With DFT (r2SCAN), we obtain for vanadium palladium oxide (V3Pd2O9) in No. 9 a magnetic moment per atom of 0.07 μB/atom.

Calculations on the Ce-Zr-Ni compound CeZrNi4 in No. 216 (-2% (001) biaxial strain) with DFT (PBEsol) yield a density of states within about 0.2 eV of the Fermi energy of 1.460 states/eV per atom, a ΔE vs. the undeformed cell of 7.814 meV/atom and an average of the two in-plane principal stresses (tension taken as positive) of -4.538 GPa.

Calculations on w-BN in No. 186 (+2% (10-10) biaxial strain, out-of-plane dimension fixed) with DFT (PBEsol) (remark: without LO-TO splitting) yield a highest-frequency Γ mode without LO–TO splitting of 1089 cm-1. When unstrained BN (hexagonal, AA' stacking, P63/mmc) is measured, the highest zone-centre phonon is 1366 cm⁻¹ (Raman spectroscopy).

With DFT (PBE), we obtain for ordered Zr0.5Ti0.5N in No. 123 a formation energy from the elements of -1.75 eV/atom.

Calculations on HfGeO4 in P-4m2 with DFT (PBEsol) (remark: doubtful) yield a mean high-frequency relative permittivity of 5.798 and a static refractive index n(0) averaged over directions of 2.408.

With rigid-ion Morse (force field), we obtain for GeSi2O6 in No. 5 (-1.6% (001) biaxial strain) a ΔE vs. the undeformed cell of 1.700 meV/atom and an average of the two in-plane principal stresses (tension taken as positive) of -1.264 GPa.

With DFT (PBEsol), we obtain for the Ta-W compound TaW2 in No. 139 a density of states within about 0.2 eV of the Fermi energy of 0.379 states/eV per atom, a ⟨vF⟩ of 8.239 10⁵ m/s, a direction-averaged Drude plasma frequency of 6.867 eV, an intraband plasma frequency ωp (E ∥ ab) of 7.052 eV, a c-axis unscreened plasma energy of 6.482 eV and a directionally averaged resistivity–mean free path product of 9.695 10⁻¹⁶ Ω m².

Calculations on ordered Mg0.5Cd0.5S in No. 123 with hybrid DFT (HSE06) yield a theoretical direct gap Eg,dir of 2.560 eV.

Calculations on diamond (C) (-1.5% (001) biaxial strain) with GFN1-xTB (tight binding) yield a theoretical bandgap energy of 5.87 eV. Measurements on unstrained C (diamond, Fd-3m) find a band gap of 5.4 eV (300 K).

Calculations on bismuth selenide (BiSe) in No. 186 with DFT-LDA (remark: doubtful: it includes the strain energy of another functional's geometry) yield a ΔE (vs. P-3m1 phase) of 309.6 meV/atom.

With HSE06@PBE, we obtain for a two-dimensional crystal of magnesium tin bromide (Mg2SnBr6) (biaxial in-plane strain ε = +3%) a VBM depth below vacuum of 7.15 eV.

With MACE-MPA-0 (machine-learned potential), we obtain for WZ GaAs (lattice parameters set to AlAs values) a single-crystal elastic constant C44 of 26.47 GPa, a Poisson's ratio (Voigt–Reuss–Hill average) of 0.298, a longitudinal wave speed cL in a polycrystal of 4.705 km/s, a speed of sound (shear waves, polycrystal) of 2.525 km/s and a Debye temperature ΘD from the average sound velocity of 293.0 K. Measurements on unstrained GaAs (F-43m) find a Poisson's ratio of 0.244 (isotropic average of measured elastic constants), a longitudinal speed of sound of 5.12 km/s, a transverse speed of sound of 3.35 km/s (300 K) and a Debye temperature of 344 K (0 K).

Calculations on sodium bismuth hafnium oxide (NaBiHf2O6) in No. 123 (P = 20 GPa) with PBE0@PBE yield a theoretical direct gap Eg,dir of 5.040 eV.

Calculations on ordered Sn0.25Si0.75O2 in No. 5 with rigid-ion Morse (force field) yield a cell volume per atom of 14.8 Å³/atom.

With hybrid DFT (HSE06), we obtain for Ba3HfTi2O9 in P4/mmm (+6.75% shear strain between [100] and [001]) a theoretical direct gap Eg,dir of 3.006 eV.

Calculations on a two-dimensional crystal of ordered Ta0.75Nb0.25Se2 with DFT (PBE) (remark: doubtful: it includes the strain energy of another functional's geometry) yield a formation energy from the elements of -0.78 eV/atom.